Ba<sub>2</sub>O<sub>6</sub>TiZr (space group Fm-3m, no. 225) (uniaxial strain ∥ [110]: -1%) was studied in revTPSS, where its calculated minimum direct band gap equals 2.473 eV.

Within HSE06@PBE, MgO<sub>6</sub>Zn<sub>5</sub> (space group P3m1, no. 156) (+1% (0001) biaxial strain) is found to have a calculated E<sub>gap</sub> of 2.81 eV.

As measured, AgCl (Fm-3m) has a highest zone-centre phonon of 119 cm⁻¹ (25 K, far-infrared reflection). Within PBEsol, B1 silver monochloride (remark: without LO-TO splitting) is found to have a highest phonon wavenumber at q = 0 (without LO–TO splitting) of 117 cm-1.

Within PBE+D3(BJ), Hf<sub>2</sub>S<sub>4</sub>Se<sub>2</sub>Zr (space group P3m1, no. 156) (-1% (0001) biaxial strain) is found to have a unit-cell edge length a of 3.615 Å, a cell parameter along the c axis of 17.62 Å, a density ρ of 6.118 g cm⁻³, a mean nearest-neighbour distance of 2.566 Å, a minimum first-shell coordination distance d<sub>min</sub> of Hf of 2.529 Å and a first-shell Hf bond distance (max.) of 2.663 Å.

ZrSi3O8 (space group P3) (-0.8% uniaxial strain along [0001]) was studied in HSE06@PBE, where its calculated E<sub>gap</sub> equals 6.89 eV.

BaMnAsCl (space group Cm) (+2.4% biaxial strain in the (001) plane) was studied in rev-vdW-DF2, where its first-shell As bond distance (max.) equals 2.661 Å and its strain perpendicular to the (001) plane equals -2.010 %.

Within SevenNet-l3i5 (machine-learned potential), TaNbC2 (space group P-6m2) (-0.8% biaxial strain in the (0001) plane) is found to have an elastic strain energy of 2.738 meV atom⁻¹ and a mean in-plane normal stress in the tension-positive convention of -4.211 GPa.

InN<sub>3</sub>ScY (space group Pmmm, no. 47) was studied in PBE (remark: doubtful), where its harmonic average of the effective mass of holes over crystal directions equals 0.650 m_0.